{"formula": "C4H12F4O2S2Ge2", "sg": "P-1", "case": "at 4.5 GPa", "xc": "r2SCAN", "theoretical VBM–CBM gap [eV]": 4.4}
{"formula": "CoCr5", "sg": "No. 65", "xc": "PBEsol", "remark": "not the ground state", "E_f [eV per atom]": 0.1}
{"formula": "SnCs2F2I4", "sg": "No. 139", "xc": "BEEF-vdW", "CBM effective mass [m_e]": 0.54}
{"formula": "Y4SiGeSe2", "sg": "No. 65", "xc": "PET-OMat-S (machine-learned potential)", "softest optical mode frequency at q = 0 (negative if unstable) [cm⁻¹]": 87.08}
{"formula": "NiHfSi2", "sg": "No. 63", "xc": "PBEsol", "volume per atom [Å³/atom]": 14}
{"formula": "AgBC4N4", "sg": "No. 215", "case": "under 6 GPa pressure", "xc": "GLLB-SC", "remark": "doubtful: the differences between the cells may be largely numerical noise or rounding", "CBM effective mass [m_e]": 2.75}
{"formula": "TaMg2N3", "sg": "No. 15", "case": "-0.75% [010] uniaxial strain", "xc": "r2SCAN", "theoretical VBM–CBM gap [eV]": 2.0}
{"formula": "Ba2PbS3", "sg": "P-3m1", "xc": "HSE06", "E_f [eV per atom]": -1.7}
{"formula": "Al4Pt2Mn", "sg": "No. 166", "xc": "r2SCAN+rVV10", "remark": "doubtful", "volume per atom [Å³/atom]": 15}
{"formula": "Ba2MgZnN", "sg": "P4/mmm", "xc": "r2SCAN+rVV10", "volume per atom [Å³/atom]": 27}
{"formula": "layered perovskite MoSr2O4", "sg": "No. 139", "case": "[110]–[001] shear strain: +3.6%", "xc": "r2SCAN", "density of states within about 0.2 eV of the Fermi energy [states/eV per atom]": 0.336, "strain-induced change in total energy [meV per atom]": 3.636, "shear stress component [GPa]": 2.292}
{"formula": "NiCo2Nb3Si3", "sg": "No. 156", "xc": "r2SCAN", "volume per atom [Å³/atom]": 15}
{"formula": "Cr2Ti2HfN5", "sg": "No. 160", "case": "(10-10)-plane biaxial strain: -3.6%, cell clamped out of plane", "xc": "HSE06", "theoretical VBM–CBM gap [eV]": 0.0}
{"formula": "TiSn2HfS8", "sg": "No. 12", "xc": "rMS-RPBEl", "E_f [eV per atom]": -0.8}
{"formula": "Sc2Pb2O5", "sg": "No. 123", "xc": "mBEEF", "volume per atom [Å³/atom]": 15}
{"formula": "PbPd", "sg": "No. 63", "xc": "WC", "density of states within about 0.2 eV of the Fermi energy [states/eV per atom]": 0.517, "average v_F [10⁵ m/s]": 8.050}
{"formula": "AlInP2", "sg": "No. 115", "case": "+3% axial strain along [001] at fixed cross-section", "xc": "HSE06@PBE", "theoretical smallest valence-to-conduction band gap at the same k-point [eV]": 2.279, "experiment": "Al0.5In0.5P (alloy, F-43m): smallest direct gap = 2.69 eV (film, 5 K)"}
{"formula": "MgO", "sg": "Pm-3m", "xc": "DD-RSH-CAM", "theoretical smallest valence-to-conduction band gap at the same k-point [eV]": 6.890, "experiment": "MgO (Fm-3m): band gap = 7.77 eV"}
{"formula": "HfBa3GeO7", "sg": "No. 107", "xc": "vdW-DF-cx", "hole effective mass m_h* harmonically averaged over directions [m_e]": 5.351}
{"formula": "Zr2Hf4TaMoGe4", "sg": "I4mm", "xc": "optB88-vdW", "remark": "doubtful: it includes the strain energy of another functional's geometry", "E_f [eV per atom]": -0.3}
{"formula": "RuSc6S2", "sg": "No. 189", "xc": "OFR2", "theoretical VBM–CBM gap [eV]": 0.0}
{"formula": "MnFe3PtNi3", "sg": "Cm", "case": "+1.2% shear strain between [010] and [001]", "xc": "r2SCAN", "remark": "not the ground state", "net magnetic moment μ [μB per atom]": 1.9}
{"formula": "Sn4Se3SC4N4F4", "sg": "No. 6", "case": "(001)-plane biaxial strain: +1.5%, cell clamped out of plane", "xc": "B3PW91", "theoretical smallest valence-to-conduction band gap at the same k-point [eV]": 4.066}
{"formula": "La4GeAsSe2", "sg": "No. 10", "xc": "PBEsol+SOC", "theoretical VBM–CBM gap [eV]": 0.0}